Simulation summary

## monoclinic WO3 [P21/c]
GGA-PBEsol results
remark: doubtful
lattice constant a: 7.619 Å
cell length b: 7.500 Å
observed: a = 7.297, b = 7.528, c = 7.68 Å (monoclinic, powder, P21/n setting, XRD Rietveld refinement, on the paper's own axes)

## Ta3AlC2 MAX phase, +1% (0001) biaxial strain
PET-OMAD-S (machine-learned potential) results
atomic volume: 13.2 Å³/atom
observed: unstrained Ta3AlC2 (P63/mmc): volume = 13.18 Å³/atom (293 K, diffraction)

## 3C-SiC [F-43m], -1% uniaxial strain along [001]
GGA-PBEsol results
frequency of the lowest Γ-point optical mode (negative values denote imaginary frequencies): 804.9 cm-1

## orthorhombic Ge2 Si2 Ta1 Ti3 [Pmmm], +4.5% uniaxial strain parallel to [010]
GGA-PBEsol results
electronic density of states near the Fermi level (within about 0.2 eV): 0.632 states/eV per atom

## alpha-quartz SiO2 [P3121], -1.5% biaxial strain in the (0001) plane, other dimensions held
r2SCAN+rVV10 results
remark: doubtful
directional harmonic mean hole mass ⟨1/mh*⟩⁻¹: 3.304 mₑ

## o-HfO2 [Pca21], -2% (001) biaxial strain
GGA-PBEsol results
atomic volume: 10.6 Å³/atom
observed: unstrained HfO2 (P21/c): volume = 11.53 Å³/atom (diffraction)

## Ge3Si11 [Imm2], at 1.5 GPa
r2SCAN+rVV10 results
electron band mass: 0.28 mₑ

## trigonal Hf3 S3 Se5 Zr1 [P3m1], +1.2% (0001) biaxial strain
PET-OMAD-S+D3(BJ) (machine-learned potential) results
E_strained − E_unstrained: 2.563 meV atom⁻¹
average in-plane stress (tensile positive): 1.565 GPa